vdW-DF run on tetragonal HfBiSb (space group P4/nmm), (1,1) superlattice finished: elastic constant C44 = 15.32 GPa, highest zone-centre vibration of the computed cell = 142.6 cm⁻¹, Poisson's ratio (Hill average) = 0.335, longitudinal speed of sound in a polycrystal = 3.217 km/s, transverse speed of sound in a polycrystal = 1.604 km/s, elastic Debye temperature = 176.6 K
DFT-PBEsol run on wurtzite SiC finished: elastic constant C44 = 150.0 GPa, Poisson's ratio (Hill average) = 0.174, Vickers hardness (empirical estimate) = 27.88 GPa, longitudinal speed of sound in a polycrystal = 12.07 km/s, transverse speed of sound in a polycrystal = 7.579 km/s, elastic Debye temperature = 1140 K [experimental value: SiC (3-layer polytype, F-43m): Debye temperature = 1110 K (calorimetric, T→0 limit from published cryogenic heat capacities); SiC (phase not stated): longitudinal speed of sound = 12.2 km/s (ceramic, average over several tests, plate impact tests), transverse speed of sound = 7.5 km/s (ceramic, 298 K, hot-pressed); SiC (α (mainly 6H), P63mc): Poisson's ratio = 0.16 (ceramic, pressureless sintered with B, residual graphite, density 3.163 g/cm3, ultrasonic wave speeds); SiC (α, P63mc): Vickers hardness = 2500 kgf/mm² (pressureless-sintered dense commercial ceramic)]
PET-OMAD-S (machine-learned potential) run on trigonal Ru3P2 (space group P-3m1) finished: elastic constant C44 = 134.0 GPa, Poisson's ratio (Hill average) = 0.344, longitudinal speed of sound in a polycrystal = 6.106 km/s, transverse speed of sound in a polycrystal = 2.979 km/s, elastic Debye temperature = 418.6 K
PET-OMat-S (machine-learned potential) run on tetragonal MnNi4Cu3 (space group P4/mmm) finished: elastic constant C44 = 110.9 GPa, highest zone-centre vibration of the computed cell = 279.0 cm⁻¹, Poisson's ratio (Hill average) = 0.266, longitudinal speed of sound in a polycrystal = 4.983 km/s, transverse speed of sound in a polycrystal = 2.812 km/s, elastic Debye temperature = 414.8 K
PET-OMat-S (machine-learned potential) run on trigonal Co2PdNi3 (space group P3m1) finished: elastic constant C44 = 73.76 GPa, highest zone-centre vibration of the computed cell = 280.1 cm⁻¹, Poisson's ratio (Hill average) = 0.295, longitudinal speed of sound in a polycrystal = 5.644 km/s, transverse speed of sound in a polycrystal = 3.041 km/s, elastic Debye temperature = 445.2 K
PET-OMAD-S (machine-learned potential) run on tetragonal BaSrMg2Si2 (space group P4mm) finished: elastic constant C44 = 23.10 GPa, Poisson's ratio (Hill average) = 0.208, longitudinal speed of sound in a polycrystal = 4.643 km/s, transverse speed of sound in a polycrystal = 2.818 km/s, elastic Debye temperature = 311.7 K
MACE-MPA-0 (machine-learned potential) run on Fe2MnPt2Ni (space group P4mm) (remark: not the ground state) finished: elastic constant C44 = 113.4 GPa, highest zone-centre vibration of the computed cell = 240.5 cm⁻¹, Poisson's ratio (Hill average) = 0.304, longitudinal speed of sound in a polycrystal = 4.963 km/s, transverse speed of sound in a polycrystal = 2.633 km/s, elastic Debye temperature = 367.1 K
PET-OMAD-S (machine-learned potential) run on trigonal KNaCu2TeSe (space group P-3m1), (2,2) superlattice finished: elastic constant C44 = 14.02 GPa, Poisson's ratio (Hill average) = 0.253, longitudinal speed of sound in a polycrystal = 3.732 km/s, transverse speed of sound in a polycrystal = 2.146 km/s, elastic Debye temperature = 247.3 K
PET-OMat-S (machine-learned potential) run on tetragonal Rb2SrCaAs2 (space group P-4m2) finished: elastic constant C44 = 5.29 GPa, Poisson's ratio (Hill average) = 0.292, longitudinal speed of sound in a polycrystal = 3.090 km/s, transverse speed of sound in a polycrystal = 1.673 km/s, elastic Debye temperature = 165.1 K
PET-OMat-S (machine-learned potential) run on gamma-TiAl finished: elastic constant C44 = 115.2 GPa, Poisson's ratio (Hill average) = 0.263, longitudinal speed of sound in a polycrystal = 7.103 km/s, transverse speed of sound in a polycrystal = 4.030 km/s, elastic Debye temperature = 526.9 K [experimental value: TiAl (γ, P4/mmm): Poisson's ratio = 0.238]
PET-MAD-S 1.6 (machine-learned potential) run on NbPd (space group P4/nmm) finished: elastic constant C44 = 70.42 GPa, highest zone-centre vibration of the computed cell = 229.4 cm⁻¹, Poisson's ratio (Hill average) = 0.413
MACE-MPA-0 (machine-learned potential) run on tetragonal Pt4Ag2InGa (space group P4/mmm), (1,1) superlattice finished: elastic constant C44 = 57.28 GPa, Poisson's ratio (Hill average) = 0.366, longitudinal speed of sound in a polycrystal = 3.669 km/s, transverse speed of sound in a polycrystal = 1.686 km/s, elastic Debye temperature = 222.2 K